According to DFT-r2SCAN, lithium magnesium aluminum hydride (LiMgAlH6) in P63 has a net magnetization of 0.00 μ_B/atom. At the DFT-HSE06 level, strontium iron hydride (Sr2FeH6) in Fm-3m shows a computed E_gap of 3.73 eV. At the DFT-r2SCAN level, zirconium nickel phosphide (Zr2Ni12P7) in P-6 shows a density of 7.42 g/cm3, an E_hull (compound itself excluded from the hull) of 1 meV/atom, an E_coh per atom of 5.11 eV/atom and a total density of states (TDOS) at E_F of 0.35 per eV per atom. According to DFT-r2SCAN, Ca6N3ClF2 in P-3m1 has a density of 3.00 g/cm3, an E_hull (compound itself excluded from the hull) of 6 meV/atom and an E_coh per atom of 4.61 eV/atom. According to DFT-HSE06, barium vanadium oxide (Ba2VO4) in P21/c has a computed smallest direct band-gap energy E_g,dir of 2.61 eV. Experimentally, MgZn3O4 (alloy, P63mc) has a band gap of 3.83 eV (film, optical absorption). At the DFT-HSE06 level, MgZn3O4 in Pm-3m shows a computed smallest direct band-gap energy E_g,dir of 4.29 eV. According to DFT-r2SCAN, SmHO in F-43m has a modulus of rigidity of 73 GPa and a Young modulus of 184 GPa. As measured, Sr2GaTaO6 (I4/m) has a volume of 12.27 Å³/atom (298 K, diffraction). According to DFT-r2SCAN, strontium gallium tantalate (Sr2GaTaO6) in I4/m has a volume of 12.3 Å³/atom. Experiment gives Fe4O3(AsO4)2 (P-1) a volume of 11.08 Å³/atom (diffraction). According to r2SCAN+U, angelellite (Fe4O3(AsO4)2) in P-1 has a volume of 11.2 Å³/atom. At the DFT-r2SCAN level, Ti4Zn3Al intermetallic in Pmmm shows a ΔE_f of -0.31 eV/atom. According to DFT-r2SCAN, Cu2GaBSe4 in I-4 has a density of 5.63 g/cm3, an E_hull (compound itself excluded from the hull) of 36 meV/atom and an E_coh per atom of 3.74 eV/atom. According to r2SCAN+DMFT at 600 K, paramagnetic, AgPbF6 in P-1 has a largest instantaneous local magnetic moment along one axis from DMFT of 0.95 μB, a largest PM-state long-lived site magnetic moment along one axis calculated with DMFT of 0.89 μB and a computed energy gap of the paramagnetic state from dynamical mean-field theory of 3.4 eV.